Computed values

With GFN1-xTB (tight binding), we obtain for monoclinic ordered Al0.5Ga1.5O3 (space group Cm) (+1% [001] uniaxial strain) an atomic volume of 11 Å³ per atom.
With PET-MAD-S 1.6 (machine-learned potential), we obtain for orthorhombic TlCl (space group Cmcm) an atomic volume of 31 Å³ per atom. As measured, TlCl (Pm-3m) has a volume of 29.68 Å³/atom (diffraction).
Calculations on cubic Sc3BPb (space group Pm-3m) with GGA-PBE yield an atomic volume of 21 Å³ per atom. Experimentally, it has a volume of 19.75 Å³/atom (diffraction).
Calculations on trigonal GaCaGeH (space group P3m1) with r²SCAN yield an atomic volume of 17 Å³ per atom. When it is measured, the volume is 17.90 Å³/atom (diffraction).
Calculations on CsCl-type SiRu (space group Pm-3m) with PET-OMat-S (machine-learned potential) yield an atomic volume of 13 Å³ per atom.
Calculations on tetragonal ordered Ba0.5Sr0.5HfO3 (space group P4/mmm) with GGA-PBEsol yield an atomic volume of 14 Å³ per atom.
With DFT-LDA, we obtain for cubic NbC (space group F-43m) an atomic volume of 14 Å³ per atom. Measurements on NbC (Fm-3m) find a volume of 11.16 Å³/atom (diffraction).
Calculations on monoclinic Ta2LuYO8 (space group C2) with MACE-MPA-0 (machine-learned potential) yield an atomic volume of 12 Å³ per atom.
With MACE-MPA-0+D3(BJ) (machine-learned potential), we obtain for tetragonal ordered PbZr0.5Ti0.5O3 (space group I4mm) an atomic volume of 14 Å³ per atom.
With r²SCAN, we obtain for GeSc2SeTe3 (space group Imm2) an atomic volume of 28 Å³ per atom.
Calculations on tetragonal NbP (space group I4_1md) ((100) plane strained biaxially by -1.5%) with GGA-PBE yield an atomic volume of 16 Å³ per atom.
With MACE-MPA-0 (machine-learned potential), we obtain for rhombohedral ordered Mg0.2Cd0.4Zn0.4Te (space group R3m) an atomic volume of 34 Å³ per atom.
Calculations on Hf3ZrN4 (space group C2/m) (+3% uniaxial strain along [010]) with GGA-PBEsol yield an atomic volume of 12 Å³ per atom.
With rev-vdW-DF2, we obtain for GeSn4C5 (space group R3m) an atomic volume of 16 Å³ per atom.
Calculations on monoclinic NiCo2FeB4 (space group Pm) with GGA-PBEsol yield an atomic volume of 8 Å³ per atom.
With PET-OMat-S (machine-learned potential), we obtain for cubic Co2MoTi (space group Fm-3m) an atomic volume of 13 Å³ per atom.
Calculations on Zn2Cu (space group Fd-3m) with SevenNet-l3i5 (machine-learned potential) yield an atomic volume of 14 Å³ per atom.
Calculations on Sb2O3 (space group Fd-3m) with CHGNet 0.3.0+D3(BJ) (machine-learned potential) yield an atomic volume of 16 Å³ per atom. Experimentally, it has a volume of 17.34 Å³/atom (diffraction).
With PBE+D3(BJ), we obtain for rhombohedral ordered HgSe0.5Te0.5 (space group R3m) an atomic volume of 32 Å³ per atom.
Calculations on orthorhombic ZrSi2O6 (space group C222) (under 1.5 GPa) with r2SCAN+SOC yield an atomic volume of 17 Å³ per atom.
Calculations on orthorhombic ZnSiN2 (space group Pna21) with r²SCAN yield an atomic volume of 10 Å³ per atom.
With r²SCAN, we obtain for hexagonal ordered TiCoGe0.5Si0.5 (space group P-6) (-1.5% [0001] uniaxial strain) an atomic volume of 13 Å³ per atom.
With DFT-LDA, we obtain for rhombohedral OsNbLi2O6 (space group R3) ((0001) plane strained biaxially by -2.4%) an atomic volume of 10 Å³ per atom.
Calculations on W with GGA-PBEsol yield an atomic volume of 16 Å³ per atom. In the lab, it shows a volume of 15.85 Å³/atom (298 K, diffraction).
Calculations on B2 MgLa ((110) plane strained biaxially by +0.5%) with PET-OMAD-S (machine-learned potential) yield an atomic volume of 30 Å³ per atom. When unstrained MgLa (Pm-3m) is measured, the volume is 31.29 Å³/atom (diffraction).
Calculations on cubic InNa3F6 (space group Fm-3m) (under 20 GPa) with MACE-MPA-0+D3(BJ) (machine-learned potential) yield an atomic volume of 12 Å³ per atom.
With PET-OMat-S (machine-learned potential), we obtain for orthorhombic NiCoSi2 (space group Pmm2) an atomic volume of 11 Å³ per atom.
Calculations on orthorhombic PbPd2ZrCa (space group Cmmm) with PET-OMAD-S (machine-learned potential) yield an atomic volume of 21 Å³ per atom.
Calculations on tetragonal MoAl (space group P4/mmm) with GGA-PBE yield an atomic volume of 15 Å³ per atom.
With SevenNet-0 (machine-learned potential), we obtain for MnPtSe2 (space group P-3m1) an atomic volume of 19 Å³ per atom.
Calculations on trigonal ordered Mg0.5Zn0.5O (space group P3m1) (-1% [0001] uniaxial strain) with PBE+D3(BJ) yield an atomic volume of 12 Å³ per atom.
With MEAM (force field), we obtain for rhombohedral CSi3 (space group R3m) ((0001) plane strained biaxially by +1.2%) an atomic volume of 16 Å³ per atom.